Calculated properties

Within PET-OMat-S (machine-learned potential), intermetallic Ru3Co in Pmm2, No. 25 is found to have a formation energy of 0.09 eV atom⁻¹.
Ti3Ta3C4N2 in P4mm, No. 99 ([110], [001] shear strain component = +1.2%) was studied in PET-OMat-S (machine-learned potential), where its strain energy equals 0.614 meV per atom and its σ_shear equals 1.585 GPa.
Within r2SCAN, SnSi2 in Fm-3m is found to have a mean atomic volume of 23.1 Å3/atom.
BaPt5 in P6/mmm was studied in CHGNet 0.3.0 (machine-learned potential), where its mean atomic volume equals 20.2 Å3/atom.
Within PBEsol, the yttrium manganese sulfide YMnS3 in Pm-3m, No. 221 is found to have a magnetic moment per atom of 0.73 μ_B/atom.
intermetallic Zr5CuPb3 in P6_3/mcm, No. 193 (under an applied pressure of 1 GPa) was studied in MACE-MPA-0 (machine-learned potential), where its wavenumber of the lowest-lying optical phonon at the Brillouin zone centre (negative if imaginary) equals 26.93 cm^-1.
A sheet of NbWS2Se2 (+1% uniaxial strain along a shortest lattice vector, other dimensions held) was studied in PBE, where its calculated VBM–CBM gap equals 0.00 eV.
Sm4Co4Si5As2 in I4/mmm was studied in PBE, where its mean atomic volume equals 16.7 Å3/atom.
Within r2SCAN, a 2D sheet of BN (boron nitride) is found to have an E_vac − E_CBM of 0.79 eV.
cubic lanthanum aluminate in Pm-3m, No. 221 ((110) plane strained biaxially by -3%) was studied in SCAN, where its strain energy equals 32.01 meV per atom and its avg. in-plane stress (+ = tension) equals -16.29 GPa.
CdCl2 (cadmium chloride) in R-3m, No. 166 (uniaxial strain ∥ [11-20]: +1%) was studied in PBE+D3(BJ), where its wavenumber of the lowest-lying optical phonon at the Brillouin zone centre (negative if imaginary) equals 125.6 cm^-1, its ε∞ (isotropic average) equals 3.469 and its static refractive index n(0) averaged over directions equals 1.863. As measured, unstrained CdCl2 (R-3m) has a refractive index of 1.85 (at 589 nm, middle principal value).
Ga3AlN4 in P-43m (-1% uniaxial strain along [111]) was studied in rSCAN, where its strain energy equals 1.464 meV per atom and its σ_uniaxial (tensile > 0) equals -3.973 GPa.
SnNb2O6 (tin niobate) in R3, No. 146 was studied in PBEsol, where its mean atomic volume equals 13.6 Å3/atom. In the lab, SnNb2O6 (C2/c) shows a volume of 12.87 Å³/atom (diffraction).
PbZrO3 (lead zirconate) in Amm2, No. 38 ((100) plane strained biaxially by -1.5%) was studied in r2SCAN, where its calculated VBM–CBM gap equals 3.12 eV.
SiGe5N8 in Pm, No. 6 (+2.4% biaxial strain in (001), no Poisson relaxation) was studied in PBEsol, where its avg. in-plane stress (+ = tension) equals 10.28 GPa.
WMoN2 in Imm2 was studied in PBEsol, where its mean density of states in a window of roughly ±0.2 eV centred on EF equals 0.420 states/eV per atom.
the zirconium ruthenium silicide ZrRuSi in P-62m, No. 189 (under an applied pressure of 6 GPa) was studied in PBEsol, where its mean atomic volume equals 15.1 Å3/atom. Experimentally, ZrRuSi (P-62m) at ambient pressure has a volume of 15.78 Å³/atom (diffraction).
Mo3CrCN3 in Pm, No. 6 (under an applied pressure of 6 GPa) was studied in PBEsol, where its a equals 5.484 Å, its cell length b equals 2.805 Å, its c equals 5.552 Å, its mass density equals 8.778 g cm⁻³, its mean NN distance equals 2.091 Å and its minimum distance from Mo to its nearest neighbors equals 2.085 Å.
ε-FeSi-type nickel monosilicide was studied in PBEsol, where its wavenumber of the lowest-lying optical phonon at the Brillouin zone centre (negative if imaginary) equals 118.5 cm^-1.
CoNi3 in Cmmm was studied in PBEsol, where its mean atomic volume equals 10.4 Å3/atom.
Within revPBE+D3(BJ), cinnabar (HgS) in P3221 (-2% biaxial strain in the (0001) plane) is found to have a calculated smallest direct gap of 0.860 eV. In the lab, unstrained HgS (red HgS, P3121) shows a band gap of 2.1 eV.
Within PBE, the indium aluminum oxide InAlO3 in P6_3/mmc, No. 194 (under an applied pressure of 1.5 GPa) is found to have a me* of 0.28 m0.
Within r2SCAN, the actinium zinc germanide Ac2ZnGe in Fm-3m, No. 225 is found to have a B0 of 50 GPa.
Within HSE06@PBE, the indium gallium aluminum arsenide InGaAlAs3 in Cm, No. 8 (uniaxial strain ∥ [001]: +1%) is found to have a calculated smallest direct gap of 1.238 eV.
the indium gallium antimonide In3GaSb4 in Cm, No. 8 ((001) plane strained biaxially by -0.5%) was studied in PBE, where its strain energy equals 0.340 meV per atom and its avg. in-plane stress (+ = tension) equals -0.315 GPa.
intermetallic TaNbCo4 in R-3m, No. 166 (uniaxial strain ∥ [1-100]: -2%) was studied in PET-OMat-S (machine-learned potential), where its mean atomic volume equals 12.5 Å3/atom.
Within GLLB-SC, MgHgIn4S8 in F-43m (+3% biaxial strain in the (110) plane) is found to have a me* of 0.12 m0.
Within LDA, SbAlPAs in R3m, No. 160 is found to have a mean density of states in a window of roughly ±0.2 eV centred on EF of 0.139 states/eV per atom.
Within PET-OMAD-S (machine-learned potential), CsKSiF6 in F-43m, No. 216 (uniaxial strain ∥ [110]: -0.75%) is found to have a strain energy of 0.048 meV per atom and a σ_uniaxial (tensile > 0) of -0.119 GPa.
Pb2ZrTiO6 in P4/mmm was studied in HSEsol, where its calculated VBM–CBM gap equals 3.24 eV.
Within PBE0, CuAu-ordered AlGaN2 in P-4m2, No. 115 is found to have a calculated smallest direct gap of 4.677 eV.
Within PET-OMat-S (machine-learned potential), the potassium europium silver arsenide KEuAg2As2 in P-3m1, No. 164 is found to have a formation energy of -0.56 eV atom⁻¹.